Calculated properties

ordered Ge1.5Si1.5N4 [No. 9] (+2.4% biaxial strain in the (001) plane, other dimensions held) was studied in PET-OMAD-S (machine-learned potential), where its E_strained − E_unstrained equals 18.50 meV/atom and its average in-plane stress (tensile positive) equals 10.38 GPa.
AuCdSn2 [P-6m2] was studied in GGA-PBE, where its a-axis length equals 4.551 Å, its unit-cell parameter c equals 11.53 Å, its mass density equals 8.783 g cm⁻³, its ⟨d_NN⟩ equals 2.895 Å, its minimum distance from Sn to its nearest neighbors equals 2.876 Å and its distance from tin to the furthest atom in its first coordination sphere equals 3.121 Å.
CdHg2Te3 [No. 5] was studied in HSE06@PBE, where its computed E_g (direct) equals 0.980 eV.
Within MACE-MPA-0 (machine-learned potential), Sb2FeAlO6 [No. 12] is found to have a G_H of 65.53 GPa and a VRH Young's modulus of 162.2 GPa.
Within r²SCAN, L12 NiPt3 [No. 221] (remark: not the ground state; doubtful) is found to have a net magnetic moment μ of 0.4 Bohr magnetons per atom.
ordered Hf0.75Ti0.25O2 [No. 10] (at 1.5 GPa) was studied in r²SCAN, where its a-axis length equals 4.743 Å, its b-axis lattice constant equals 3.153 Å, its unit-cell parameter c equals 9.494 Å, its mass density equals 8.320 g cm⁻³, its ⟨d_NN⟩ equals 2.025 Å and its minimum distance from Hf to its nearest neighbors equals 2.060 Å.
Within GFN1-xTB (tight binding), ZrSi5N8 [No. 6] (on the lattice of GeSi5N8) is found to have a harmonic average of the effective mass of holes over crystal directions of 2.231 m_0.
GaAlPAs [No. 25] (+1% biaxial strain in the (001) plane) was studied in GGA-PBEsol (remark: without LO-TO splitting), where its highest phonon wavenumber at q = 0 (without LO–TO splitting) equals 423 cm⁻¹.
HfNbCl6 [No. 225] was studied in SevenNet-0 (machine-learned potential), where its atomic volume equals 30 Å^3/atom.
Zn3PAs [Cmme] (at 16 GPa) was studied in r²SCAN, where its a-axis length equals 7.578 Å, its b-axis lattice constant equals 7.888 Å, its unit-cell parameter c equals 5.469 Å, its mass density equals 6.137 g cm⁻³, its ⟨d_NN⟩ equals 2.341 Å and its minimum distance from P to its nearest neighbors equals 2.316 Å.
YSc2In2N5 [No. 1] was studied in GGA-PBE (remark: doubtful: it includes the strain energy of another functional's geometry), where its energy per atom referenced to the C2/m atomic arrangement equals 4.765 meV/atom.
Within r²SCAN, aluminum (at 16 GPa) is found to have an atomic volume of 14 Å^3/atom. In experiments on Al (Fm-3m) at ambient pressure, the volume is 16.60 Å³/atom (diffraction).